DFT results

trigonal CuGaO2 (copper gallium oxide) [No. 156], on the lattice of CuAlO2 / PBEsol / mean nearest-neighbour distance 1.864 Å / mean distance d_avg of the 4 nearest atoms from the Ga site 1.876 Å
trigonal ordered Al0.5Ga0.5As [No. 156] / HSE06@PBE / calculated lowest direct bandgap 1.489 eV
ZrO2 [P42/nmc] / SevenNet-0 (machine-learned potential) / V/N 11.8 Å3/atom [experimental value: volume = 11.13 Å³/atom (diffraction)]
rhombohedral MgZnSn2O6 [No. 146], +2% biaxial strain in the (0001) plane, other dimensions held / PBEsol / strain energy E_s 10.81 meV per atom / mean in-plane stress (negative in compression) 7.671 GPa
alpha-lithium antimonide / PET-MAD-S 1.6 (machine-learned potential) / lowest ω_opt(Γ) (< 0 if imaginary) 57.40 cm⁻¹
monoclinic Mg2CdCaSe4 [No. 8] / SevenNet-0 (machine-learned potential) / lowest ω_opt(Γ) (< 0 if imaginary) 46.49 cm⁻¹
orthorhombic MgMnF4 [No. 65] / BLYP+U / net magnetic moment μ 0.83 μ_B/atom
trigonal NbSiC2 [No. 156], P3m1 order with 12% unlike pairs / PBE (remark: doubtful: it includes the strain energy of another functional's geometry) / ΔH_f -0.04 eV atom⁻¹